crystal; space group; system; theory; remark; result; measured
GeSi3; P3m1; -; PBE0; -; calculated band gap 1.66 eV; -
trigonal CoPdPt intermetallic; P3m1; -; MACE-MPA-0 (machine-learned potential); -; lowest optical phonon at the zone centre (negative if imaginary) 72.87 cm⁻¹; -
tetragonal calcium zirconium oxide (CaZrO3); I4/mcm; -; DFT (PBE); -; volume 13.5 Å³ per atom; CaZrO3 (Pm-3m): volume 12.99 Å³/atom (diffraction)
AuBiH4; Cmmm; at 3 GPa; LAK; -; density of states within about 0.2 eV of the Fermi level 0.203 states/eV per atom; -
α-HFeO2; -; ε_[100] = +1.5%, uniaxial; DFT (PBE); -; volume 8.9 Å³ per atom; unstrained HFeO2 (Pnma): volume 8.55 Å³/atom (298 K, diffraction)
cubic Ca2La intermetallic; Fd-3m; -; MS2; -; density of states within about 0.2 eV of the Fermi level 2.557 states/eV per atom; -
ScAlTe3; P3m1; -; DFT-LDA; doubtful: the gap is so narrow that the bands may be inverted; hole mass (harmonic mean over directions) 0.513 m_e; -
trigonal CTi3O8; P3m1; -; DFT (PBEsol); -; hole mass (harmonic mean over directions) 1.645 m_e; -
rhombohedral nickel indium antimonide Ni4In7Sb; R3m; +1.2% (0001) biaxial strain; DFT (PBE); -; strain normal to the (0001) plane -1.198 %; -
hexagonal indium gallium aluminum oxide In2GaAlO6; P-6m2; -1.5% (0001) biaxial strain; WC; -; calculated smallest direct gap 2.254 eV; -
orthorhombic titanium orthosilicate (TiSiO4); Cmmm; -; DFT (PBEsol); -; electron effective mass 0.82 electron masses; -
NaCl-type cerium monoxide; -; -1% (111) biaxial strain; SevenNet-0 (machine-learned potential); without LO-TO splitting; highest zone-center phonon 262 cm⁻¹; -